Formula, Space group, Case, Functional, Calculated VBM–CBM gap [eV], experimental value
orthorhombic LaNb3O6, Immm, -, r2SCAN+D4, 0.00, -
tetragonal Ni4PtRh3, P-4m2, -, PBE, 0.00, -
hexagonal ReSi4Ti, P6222, -, r2SCAN, 0.00, -
orthorhombic CrO3Sr2, Immm, -, PBE, 0.27, -
orthorhombic GaLiO2, Cmc21, -, r2SCAN+U, 4.75, GaLiO2 (Pna21): band gap 5.2 eV
trigonal Bi2Cl9Cs3, P-3m1, -, HSE06, 3.84, Bi2Cl9Cs3 (Pnma): optical gap 3.28 eV (spectroscopic ellipsometry)
monoclinic Cs3Sn3SrTl, P21/m, -, r2SCAN, 0.35, -
orthorhombic SiWZr, Pnma, -, PBE, 0.00, -
monoclinic H4IrP3Si, Cm, -, r2SCAN, 0.90, -
YCo4Ga, Cmmm, -, r2SCAN, 0.00, -
orthorhombic CLiN, Pmmn, -, r2SCAN, 4.57, -
trigonal BiCl6Y, P-3, -, HSE06, 4.74, -
Hf5BeTe2, I4/mcm, no spin, r2SCAN+rVV10, 0.00, -
demicheleite-(I) (BiIS), Pnma, -, HSE06, 2.37, band gap 1.59 eV
rhombohedral Ca4CoO5, R-3m, -, r2SCAN+U, 3.22, -
inverse perovskite OPbSr3, -, -, HSE06, 0.17, -